Simulation summary

FeCo5 (P-62m) by PBEsol -> net moment 1.7 μB/atom
Ba2VO4 (I4/mmm) by HSE06 -> net moment 0.1 μB/atom
Li2CrOF5 (Cm) by vdW-DF-cx -> net moment 0.1 μB/atom
Ni3In (Pm-3m), +2% uniaxial strain along [110] by LDA -> net moment 0.1 μB/atom
spinel Ni2GeO4, +2% biaxial strain in the (001) plane, other dimensions held by r2SCAN+rVV10 -> net moment 0.6 μB/atom
LiRuAs2O6 (R3) by PBEsol (remark: not the ground state) -> net moment 0.3 μB/atom
rutile VO2 (P42/mnm) by PBEsol+SOC -> net moment 0.3 μB/atom
Ir5Co (P4/mmm) by r²SCAN -> net moment 0.0 μB/atom
ZrWCoSi2 (F222) by r2SCAN+rVV10 -> net moment 0.4 μB/atom
VIrO4 (Cmmm), on the lattice of RuIrO4 by PBEsol -> net moment 0.1 μB/atom
Ag2RhCu (P4mm) by PBEsol -> net moment 0.1 μB/atom
VCuPd2 (I-4m2) by HSE06 -> net moment 0.5 μB/atom
RuNO2F6 (Cmmm), at 3 GPa by r2SCAN+rVV10 -> net moment 0.3 μB/atom
Ti3Mg2 (R-3m), -1.6% biaxial strain in the (0001) plane by r²SCAN -> net moment 0.4 μB/atom
VAuGa (P-62m) by LDA (remark: not the ground state) -> net moment 0.6 μB/atom
TiN (P-6m2) by r²SCAN -> net moment 0.4 μB/atom
VCrB4 (Pmmm) by r2SCAN+rVV10 -> net moment 0.3 μB/atom
NbAl2Mn3 (P4/mmm) by r²SCAN -> net moment 1.4 μB/atom
Cd3Mn2SeTe4 (I-4m2), on the lattice of Cd3Zn2SeTe4 by PBEsol+U -> net moment 1.0 μB/atom
Fe2CoGe (P4/mmm), -0.5% biaxial strain in the (100) plane by r²SCAN -> net moment 1.8 μB/atom; vs lab value: unstrained Fe2CoGe (F-43m): saturation moment per atom = 1.25 μB (polycrystal, 5 K, SQUID magnetometry at 5 T)
L21 MnPd2In by r²SCAN -> net moment 1.1 μB/atom
Pt3Ni2Au (P4/mmm) by PBEsol -> net moment 0.4 μB/atom
VAu3 (I4/mmm) by BLYP (remark: not the ground state) -> net moment 0.7 μB/atom
TiNiPt5 (P4/mmm) by HSE12 -> net moment 0.4 μB/atom